Calculated properties

formula  symmetry  system  theory  remark  result  experiment
In3GaS6  R3  +1.5% biaxial strain in the (0001) plane  revTPSS  -  hole conductivity effective mass (directional harmonic mean) 0.709 mₑ; E<sub>strain</sub> 4.345 meV/atom; average of the two in-plane principal stresses (tension taken as positive) 2.298 GPa  -
Mg2CdZnS4  I-42m  -2.4% biaxial strain in the (001) plane  PBE  -  out-of-plane strain ε<sub>⊥</sub> for the (001) orientation 3.191 %  -
ordered SnS<sub>0.5</sub>Se<sub>1.5</sub>  -  2D form  HSE06@PBE  doubtful  VBM depth below vacuum 6.43 eV  -
Ba<sub>3</sub>Ag<sub>2</sub>  No. 148  +2% strain along [11-20], no Poisson relaxation  PBEsol  -  average nearest-neighbor distance ⟨d<sub>NN</sub>⟩ 3.233 angstrom; d<sub>min</sub>(Ba–first shell) 3.379 angstrom; largest Ba–ligand distance in the first coordination shell 4.056 angstrom  -
SrLa  Pm-3m  -  PET-MAD-S 1.6 (machine-learned potential)  -  volume 42.0 A^3/atom  -
Cd<sub>3</sub>HgSTe<sub>3</sub>  No. 156  -  PBEsol  -  E<sub>f</sub> -0.34 eV per atom  -
CrN  I4/mmm  +2% uniaxial strain along [001]  SevenNet-l3i5 (machine-learned potential)  -  volume 9.0 A^3/atom  unstrained CrN (Fm-3m): volume = 8.92 Å³/atom (diffraction)
HfMoO<sub>5</sub>  No. 6  -3% [100] uniaxial strain  PBE  -  largest O–ligand distance in the first coordination shell 2.128 angstrom; mean ε<sub>trans</sub> 0.896 %  -
GeSiO4  C2221  -  PBEsol  doubtful: it includes the strain energy of another functional's geometry  E<sub>f</sub> -2.23 eV per atom  -
CrMoCN  R3m  -  revPBE  -  magnetization M 0.31 Bohr magnetons per atom  -
Ag<sub>2</sub>In<sub>2</sub>Sn  No. 8  -  AM05  doubtful: the k-mesh, or the interpolation on it, may be too coarse  density of electronic states g(E) within roughly 0.2 eV on either side of the Fermi level 0.369 states/eV per atom  -
ordered AlP<sub>0.5</sub>As<sub>0.5</sub>  No. 160  pressurized to 2 GPa  PBE  -  volume 21.6 A^3/atom  -
MnFePtNi5  Immm  -  PET-OMat-S (machine-learned potential)  -  E<sub>f</sub> -0.16 eV per atom  -
ordered Sn<sub>0.4</sub>Si<sub>0.6</sub>  No. 44  +0.5% isotropic strain within the (100) plane  MACE-MPA-0 (machine-learned potential)  -  E<sub>strain</sub> 0.437 meV/atom; average of the two in-plane principal stresses (tension taken as positive) 0.544 GPa  -
InB<sub>5</sub>N<sub>6</sub>  No. 189  -  LDA  -  calculated electronic band gap 2.17 eV  -
MnFePtNi  No. 47  -  PBE  not the ground state; doubtful: it includes the strain energy of another functional's geometry  E<sub>f</sub> -0.11 eV per atom  -